Nb2WMo2 [I4/mmm], -1.5% uniaxial strain along [100] by DFT (PBE) → volume 16.5 A^3/atom
TiMoCo6 [#187], -1.2% biaxial strain in the (0001) plane by EAM (force field) → elastic strain energy 3.467 meV atom⁻¹, ⟨σ∥⟩ (tension positive) -3.873 GPa
WMoSeTe3, nanosheet by hybrid DFT (HSE06) (remark: doubtful) → conduction band minimum below the vacuum level 3.69 eV
ordered Hf0.5Zr0.5O2 [#65] by DFT (r2SCAN) (remark: doubtful: it includes the strain energy of another functional's geometry) → ΔHf -3.73 eV per atom
In3Ga5Se8, sheet, -2% biaxial strain in its plane by DFT (PBE) (remark: doubtful) → E_vac − E_VBM 5.85 eV
TaNbAsP [#44] by PET-MAD-S 1.6 (machine-learned potential) → volume 16.7 A^3/atom
AlIn4GaTe3Se3, nanosheet by DFT (PBE) (remark: doubtful) → E_vac − E_VBM 5.45 eV
GaAl2P3 [#8], +4.5% uniaxial strain along [001] by DFT (PBE) → largest Ga–ligand distance in the first coordination shell 2.467 Å, mean lateral strain ε_lat -0.725 %
Cu2InAlO4 [#164], +1% biaxial strain in the (10-10) plane by HSEsol → calculated Eg (direct) 3.162 eV
ordered IrSi0.25Ge0.75 [#8] by DFT (PBEsol) → calculated E_gap 0.00 eV
polar orthorhombic zirconia, +3% biaxial strain in the (100) plane, other dimensions held by DFT (PBE) (remark: without LO-TO splitting) → highest Γ-point phonon frequency 654 1/cm [lab value: unstrained ZrO2 (monoclinic, P21/c): highest zone-centre phonon 753 cm⁻¹ (powder, Raman spectroscopy)]
ordered Ge0.75Sn0.25 [#115] by GFN1-xTB (tight binding) → elastic modulus C44 32.68 GPa, νH 0.325, hardness (Vickers, empirical estimate) 4.126 GPa, longitudinal wave velocity of the polycrystalline aggregate 4.435 km s⁻¹, transverse elastic wave velocity in the polycrystal 2.258 km s⁻¹, Debye temperature from elastic constants 254.1 K
HfTi3C2N2 [Pmm2] by PET-OMAD-S (machine-learned potential) → ΔHf -1.49 eV per atom
Cr3MnGaAl [P4mm] by DFT (PBE) → ΔHf -0.10 eV per atom
Cs2PbSe3 [C2/m], at 6 GPa by HSE06@PBE → calculated Eg (direct) 0.733 eV
In4TeSe2S [#156] by MACE-MPA-0+D3(BJ) (machine-learned potential) → elastic modulus C44 7.21 GPa, νH 0.310
BaPbSn2O6 [#121] by PBE+D3 → ΔHf -1.72 eV per atom
hedenbergite (CaFeSi2O6), +2% biaxial strain in the (100) plane, other dimensions held by DFT (PBEsol) → mean nearest-neighbour (NN) spacing 1.747 Å, minimum distance from O to its nearest neighbors 1.606 Å, largest O–ligand distance in the first coordination shell 1.699 Å
LiNbO3 [C2/m], -0.8% uniaxial strain along [010] by DFT (PBEsol) → largest Li–ligand distance in the first coordination shell 2.084 Å, mean lateral strain ε_lat 0.101 %
hafnium nitride (HfN) [#194] by CHGNet 0.3.0 (machine-learned potential) → volume 11.7 A^3/atom [lab value: HfN (Fm-3m): volume 11.53 Å³/atom (diffraction)]
CdHgSeTe [#160] by DFT (PBE) → calculated E_gap 0.00 eV
CoPt3Si8 [Cmmm], +1.5% uniaxial strain along [001] by MACE-MPA-0 (machine-learned potential) → elastic strain energy 0.980 meV atom⁻¹, uniaxial tensile stress (negative in compression) 1.368 GPa
Sn2SbI [P-6m2] by DFT (LDA) (remark: doubtful: differences from other cells or methods may come from unequal k-meshes, smearings or other settings) → bulk elastic modulus 39 GPa
ordered In0.25Al0.75N [#156] by GLLB-SC → CBM effective mass 0.31 mₑ